We ran r2SCAN+D3(BJ)-ATM on cubic YRhPdZn (F-43m) and found that its calculated band gap is 0.0 eV.
We ran PBEsol+D3(BJ) on orthorhombic NaO3 (sodium ozonide) (Imm2) and found that its calculated band gap is 0.0 eV.
We ran r2SCAN+D3(BJ) on orthorhombic CdHgAsBr (Pmma) and found that its calculated band gap is 1.5 eV.
We ran GGA-PBEsol on the (10-10) surface of RbKNaSb (P-3m1) (14.6 Å film) and found that its calculated band gap is 0.0 eV.
When rhombohedral PdNi6 (R-3m) is calculated with PBEsol+DMFT, the calculated band gap is 0.0 eV.
When the tetragonal TaIr2(1 0 1) surface (I4_1/amd) (7.7-Å-thick slab) is calculated with HSE03, the calculated band gap is 0.0 eV.
We ran HSE on the monoclinic VNbO4(1 1 0) surface (C2/m) (3.7-Å-thick slab) and found that its calculated band gap is 2.7 eV.
We ran HSE on VGaF6 (P-1) and found that its calculated band gap is 3.7 eV.
We ran GGA-PBEsol on monoclinic Rb2KAg3C6 (C2/m) and found that its calculated band gap is 2.4 eV.
When tetragonal SrCu2Si2 (I4/mmm) is calculated with GGA-PBEsol, the calculated band gap is 0.0 eV.
We ran r²SCAN on cubic NaSr2O6I (Fm-3m) and found that its calculated band gap is 2.4 eV.
In experiments on bulk CdS (P63mc), the band gap is 2.42 eV. When the (11-20) facet of rhombohedral CdS (cadmium(II) sulfide) (R3m) (10.3-Å-thick slab) is calculated with HSEsol, the calculated band gap is 2.5 eV.